formula	space group	case	functional	remark	calculated band gap [eV]	experiment
defect chalcopyrite mercury indium selenide	-	-	r2SCAN0	-	2.36	band gap = 1.58 eV (experimental column of Table 2)
monoclinic zinc tungsten oxide	-	on the r2SCAN structure	HSE06	-	4.39	-
orthorhombic BaBr2	Pnma	on the r2SCAN+rVV10 structure	HSE06	-	5.35	-
α-calcium tetraborate	-	-	B3LYP	-	7.64	-
K2CuNbS4	Fddd	-	HSE06+D3	-	3.03	-
WCl4 (tungsten(IV) chloride)	C2/m	-	HSE06	-	1.35	-
Cs3Cu2I5	Pnma	on the r2SCAN+rVV10 structure	PBE0	-	4.56	band gap = 3.8 eV (single crystal)
Ruddlesden-Popper distrontium titanate	-	-	revPBE	-	1.97	band gap = 3.25 eV (powder, photoelectrochemical photocurrent spectrum)
Cr2SiO4 (chromous orthosilicate)	Fddd	-	GGA-PBEsol	it relaxed far from the starting structure	1.60	-
B6P	R-3m	on the r2SCAN structure	HSE06 with spin-orbit coupling	-	3.22	band gap = 3.35 eV
CsErZnSe3	Cmcm	on the r2SCAN+rVV10 structure	HISS	4f levels left out	3.41	optical gap = 2.56 eV (for the face normal to the 10.9 Å axis, at an unstated temperature, by optical absorption, on a single crystal)
Rb4Ge(P2Se6)2	Pca21	on the r2SCAN+rVV10 structure	G₀W₀@r2SCAN, plus r2SCAN's shift by spin-orbit coupling	-	2.75	Rb4Ge(P2Se6)2 (orthorhombic): band gap = 2.0 eV
Ta2NiS5 (tantalum nickel sulfide)	Cmcm	-	r²SCAN	-	0.00	band gap = 0.3 eV (single crystal, 15 K, electronic Raman scattering)
NaSc(SeO3)2	Pnma	on the r2SCAN structure	r2SCAN0	-	6.39	optical gap = 5.5 eV (298 K, UV-vis diffuse reflectance)
BiTeCl	P63mc	on the r2SCAN+rVV10 structure	HSE06	-	1.80	band gap = 0.7 eV (polar hexagonal layered, optical spectroscopy)
ReCl3 (rhenium(III) chloride)	R-3m	-	HSE06	it relaxed far from the starting structure	1.79	-